Simulation summary

compound; symmetry; system; experimental value; functional; remark; result
Nb2W5 intermetallic; C2/m; +2% strain along the [100] axis, no transverse cell relaxation; -; MACE-MPA-0 (machine-learned potential); -; "strain energy 8.894 meV/atom; applied uniaxial stress (σ > 0 for tension) 8.275 GPa"
PtCu3Sn4 intermetallic; P2/m; under biaxial strain of +2% in the (010) plane, other dimensions fixed; -; PET-OMat-S (machine-learned potential); -; "strain energy 8.827 meV/atom; mean in-plane stress (negative in compression) 3.406 GPa"
lanthanum lutetium aluminum oxide LaLuAl2O6; P-3m1; -; -; DFT-LDA; -; calculated bandgap 3.1 eV
ordered BaZr0.5Ti0.5O3; Fm-3m; external pressure of 10 GPa; -; DFT (PBE); without LO-TO splitting; highest Γ-point phonon frequency 817 cm⁻¹
cobalt platinum silicide CoPtSi2; P2_1; ε_biax = +0.75% in the (010) plane; -; DFT (PBEsol); -; "density of states N(E) averaged over approximately E_F ± 0.2 eV 0.400 states/eV per atom; strain energy 0.776 meV/atom; mean in-plane stress (negative in compression) 1.385 GPa"
zinc-blende SiGe; F-43m; +1.2% biaxial strain in the (110) plane; Si0.5Ge0.5 (alloy, amorphous): optical gap = 1.45 eV (film, hydrogenated a-Si,Ge:H, about 50 at.% Ge, glow discharge, Tauc plot); GW (G0W0 from PBE); -; calculated bandgap 1.0 eV
Ti2V3MoN6; P3m1; at 5 GPa; -; DFT (PBE); -; density of states N(E) averaged over approximately E_F ± 0.4 eV 0.676 states/eV per atom
Hg2ZnS3; P3m1; on the lattice of Cd2ZnS3; -; DFT (PBE); doubtful: the gap is so narrow that the bands may be crossed or inverted; calculated direct band gap 0.039 eV
alpha-caesium lead triiodide; Pm-3m; -; CsPbI3 (Pnma): formation enthalpy = -538.9 kJ/mol (solution calorimetry in DMSO); revPBE; -; E_f -1.1 eV atom⁻¹
H2TeO3; P1; external pressure of 10 GPa; -; PBEsol+D3; -; hole conductivity effective mass (directional harmonic mean) 1.723 m₀
barium hafnium zirconium oxide Ba3HfZr2O9; Cmmm; under biaxial strain of +3% in the (001) plane, other dimensions fixed; -; DFT (PBE); doubtful; hole conductivity effective mass (directional harmonic mean) 1.222 m₀
barium dihydride; Pnma; -; density = 4.21 g/cm³ (298 K), a = 6.782, b = 4.16, c = 7.843 Å (orthorhombic cotunnite-type, 298 K, Pnma setting, neutron powder diffraction, on the paper's own axes); DFT (PBEsol); -; "crystal density 4.326 g/cm3; mean nearest-neighbor separation 2.639 angstrom; lattice constant a 6.695 angstrom; unit cell dimension b 4.119 angstrom; unit-cell edge length c 7.758 angstrom; average Ba-site bond length (9 nearest neighbors) 2.754 angstrom"